rhombohedral TaCr2V2N5 (R3m, no. 160), at 4 gigapascals by DFT (PBE) (remark: doubtful) -> volume 9 Å³/atom
orthorhombic Pb2ZrTiO6 (Amm2, no. 38) by DFT (PBEsol) -> lowest optical phonon at the zone centre (negative if imaginary) -57.38 cm⁻¹, mean electronic relative permittivity 6.675, long-wavelength refractive index (mean over directions) 2.584 [experiment: PbZr0.5Ti0.5O3 (alloy, P4mm): refractive index 2.54 (film, ellipsometry at 633 nm); PbZr0.5Ti0.5O3 (perovskite, P4mm): electronic permittivity 5.64 (film, spectroscopic ellipsometry)]
tetragonal PbAlS2F (P4/mmm, no. 123) by PET-MAD-S 1.6 (machine-learned potential) -> elastic constant C44 58.14 GPa
cubic SrZrO3 (Pm-3m, no. 221), same cell size and shape as SrTiO3 by DFT-LDA -> hole mass (harmonic mean over directions) 0.547 m_e
BaCdPF (P4/nmm) by DFT (PBE) (remark: doubtful) -> static dielectric constant 20
monoclinic Hf5TaN6 (P2/m, no. 10) by DFT (PBEsol) -> volume 11 Å³/atom
Ca2ZrTiO6 (P4/mmm) by PBE+U (remark: doubtful) -> electron effective mass 0.75 m_e
B2 CoGa by DFT (r2SCAN) -> density of states within about 0.2 eV of the Fermi level 0.533 states/eV per atom, mean Fermi velocity 2.782 10⁵ m/s
rhombohedral SnPbSeTe (R3m, no. 160) by rVV10 -> formation energy -0.4 eV/atom
rhombohedral KLiTaNbO6 (R3, no. 146) by HSE06@PBE -> computed smallest direct gap 4.509 eV
rhombohedral Sc3InN4 (R-3m, no. 166) by LAK (remark: doubtful: it includes the strain energy of another functional's geometry) -> formation energy -1.5 eV/atom
orthorhombic TiRuO4 (Cmmm, no. 65), (100) biaxial strain, ε = +1.5% by PET-OMat-S (machine-learned potential) -> energy relative to the unstrained cell 8.497 meV/atom, mean in-plane stress, positive in tension 8.031 GPa
orthorhombic WMo3S6Se2 (Pmm2, no. 25) by PET-MAD-S 1.6+D3(BJ) (machine-learned potential) -> formation energy -1.0 eV/atom
hexagonal CoFe (P-6m2, no. 187) by DFT (r2SCAN) (remark: not the ground state) -> magnetic moment 2.3 μB/atom [experiment: CoFe (ordered CsCl type, Pm-3m): saturation moment per atom 2.5 μB (298 K, atomically ordered, approximate value)]
Y3InN4 (Cmmm) by DFT (PBEsol) -> computed smallest direct gap 0.780 eV
Ta2NbN3 (P-6m2) by DFT (PBEsol) -> density 12.97 g/cm³, mean distance to the nearest neighbour 2.213 Å, lattice constant a 2.895 Å, lattice constant c 17.53 Å